Simulation summary

inverse spinel CuFe2O4 (Imma, orthorhombic); r2SCAN meta-GGA; site magnetic moment (max.) 3.97 μB; volume magnetization μ0M 1.71 T [lab value: CuFe2O4 (phase not stated): saturation magnetisation = 0.17 T (saturation)]
C16 Zr2Ni; DFT (PBE); G-modulus 20 GPa; modulus of elasticity 56 GPa [lab value: Zr2Ni (I4/mcm): Young's modulus = 76.82 GPa (polycrystal, film, nanoindentation)]
YNO4 (I41/amd, tetragonal); r2SCAN meta-GGA; crystal density 4.29 g/cc; E_hull (compound itself excluded from the hull) 292 meV/atom; cohesive energy per atom 4.92 eV atom⁻¹
Li7Bi2S2Br9 (I4/mmm, tetragonal); HSE06 hybrid DFT; computed smallest valence-to-conduction band separation at the same k-point 1.37 eV
Ta4BeSi (P4/nbm, tetragonal); DFT (PBE); computed band gap Eg 0.00 eV
TaBeSi (P63/mmc, hexagonal); r2SCAN meta-GGA; crystal density 9.51 g/cc; cohesive energy per atom 5.77 eV atom⁻¹; electronic density of states at the Fermi level N(EF) 0.30 per eV per atom
C14 Laves phase ZrRu2; DFT (PBE); G-modulus 65 GPa; modulus of elasticity 178 GPa
Cr3SBr7 (P3m1); r2SCAN+rVV10; enthalpy of formation -1.05 eV atom⁻¹
Ba3Ir(CN)3 (R-3c, rhombohedral); r2SCAN meta-GGA; net spin moment 0.00 μ_B/atom
La3SbO3F3 (R-3m, rhombohedral); r2SCAN+D4; net spin moment 0.00 μ_B/atom
CaCd2As2 (P-3m1, trigonal); r2SCAN meta-GGA; enthalpy of formation -0.75 eV atom⁻¹
TiFeP (P-62m, hexagonal); r2SCAN meta-GGA; enthalpy of formation -1.00 eV atom⁻¹
MnSO3 (R-3); r2SCAN+U; enthalpy of formation -1.69 eV atom⁻¹
LaBiO2Cl2 (Pmma, orthorhombic); an estimate of Ce³⁺'s light (PBEsol ΔSCF and a learned potential's force constants); estimated Ce³⁺ Stokes shift 0.61 eV; estimated PL linewidth of each Ce(III) doublet component at T = 300 K 308 meV
AgOs3O9 (P6/mmm, hexagonal); DFT (PBEsol); net spin moment 0.00 μ_B/atom
BeMnSiO4 (I-4, tetragonal); DFT (PBE); net spin moment 0.00 μ_B/atom